Computed values

Cs5Cl4I in P4/mmm by PET-MAD-S 1.6 (machine-learned potential) => elastic stiffness coefficient c44 5.38 GPa
PbAl2TiO6 in No. 123, lattice fixed to that of PbAl2HfO6 by HSEsol => computed band gap Eg 1.21 eV
scandium orthoaluminate (ScAlO3) in No. 161 by WC (remark: doubtful) => effective mass of electrons 2.91 m₀
HfWTi2O8 in No. 35 by r2SCAN+rVV10 (remark: doubtful: it includes the strain energy of another functional's geometry) => formation energy -3.15 eV/atom
Pb2ZrTiO6 in P4mm, +2.4% biaxial strain in the (001) plane, other dimensions held by DFT (PBEsol) => hole conductivity effective mass (directional harmonic mean) 0.574 m₀, elastic strain energy 13.87 meV atom⁻¹, mean in-plane normal stress in the tension-positive convention 6.918 GPa
SnSb2S2Te2, two-dimensional (2D) nanosheet by DFT (PBE) (remark: without LO-TO splitting) => top zone-centre optical mode 232 cm^-1
GaSb2PAs2 in No. 119 by r2SCAN meta-GGA => cell volume per atom 27.5 Å^3/atom
La2PtZnGe2 in No. 187 by DFT (PBE) => cell volume per atom 23.7 Å^3/atom
RbLaTi2O6 in P4/mmm by RPBE => cell volume per atom 12.7 Å^3/atom
HgZnSSe in No. 160, biaxial ε∥ = +2%, (0001) plane by DFT (PBE) => out-of-plane strain normal to (0001) -1.403 %
Fe3Co3Ni4 in P4mm by DFT (PBEsol) (remark: doubtful) => magnetization M 0.91 Bohr magnetons per atom [experiment: Fe3Co3Ni4 (alloy, Fm-3m): saturation moment per atom = 1.459 μB (saturation magnetisation from 60-300 K extrapolated to 0 K)]
CdZnSSe in No. 160, biaxial ε∥ = -0.5%, (0001) plane by PET-OMat-S (machine-learned potential) (remark: without LO-TO splitting) => top zone-centre optical mode 262 cm^-1
In2PSb in No. 31 by DFT (PBE) => density 5.109 g/cm³, nearest-neighbor distance averaged over all atoms 2.647 Å, a-axis lattice constant 4.443 Å, lattice parameter b 8.925 Å, c-axis lattice parameter 6.268 Å, mean bond length between the P site and its 4 nearest neighbours 2.617 Å
CuGaW2O8 in No. 3, biaxial ε∥ = +1.5%, (100) plane by PBEsol0 => computed band gap Eg 2.09 eV
chalcopyrite magnesium silicon diphosphide by revTPSS (remark: doubtful: it includes the strain energy of another functional's geometry) => total energy with respect to the Pna21 structure -2.71 meV atom⁻¹
InHgAsS3 in Cc, -0.75% biaxial strain in the (001) plane by DFT (PBE) => cell volume per atom 26.4 Å^3/atom
Ga5AlP6 in No. 8, biaxial ε∥ = +3%, (001) plane by r2SCAN meta-GGA => computed band gap Eg 1.39 eV
Fe2Pd in I4/mmm by MACE-MPA-0 (machine-learned potential) => B0 144 GPa
L10 CoNi in P4/mmm, at 15 GPa by r2SCAN meta-GGA => magnetization M 1.26 Bohr magnetons per atom [experiment: CoNi (Fm-3m) at ambient pressure: saturation moment per atom = 1.2 μB (extrapolated to 0 K and infinite field, magnetic induction)]
cubic barium metatitanate in No. 221 by DFT-LDA (remark: doubtful: it includes the strain energy of another functional's geometry) => total energy with respect to the R3m structure -0.20 meV atom⁻¹
wurtzite aluminium arsenide by PBE+D3(BJ) => cell volume per atom 22.8 Å^3/atom [experiment: AlAs (F-43m): volume = 22.67 Å³/atom (diffraction)]
BiSb3S2Te4 in No. 160, biaxial ε∥ = -1.2%, (001) plane by HSE06 hybrid DFT (remark: doubtful: the step to a band edge, which was taken from another method's bands, may not hold here) => computed band gap Eg 0.00 eV
YInN2 in Cmmm by PET-OMat-S (machine-learned potential) => arithmetic mean of the Voigt and Reuss shear moduli 83.85 GPa, isotropic Young's modulus in the Voigt–Reuss–Hill (VRH) scheme 212.1 GPa, polycrystalline Poisson's ratio ν (Hill average) 0.265, longitudinal acoustic velocity (polycrystalline average) 6.161 km s⁻¹, S-wave velocity of the polycrystalline material 3.483 km s⁻¹, θD from elastic constants 479.5 K
Hf2ZrTi2N5 in No. 160, biaxial ε∥ = -0.75%, (0001) plane by PET-OMat-S (machine-learned potential) => elastic strain energy 1.717 meV atom⁻¹, mean in-plane normal stress in the tension-positive convention -3.380 GPa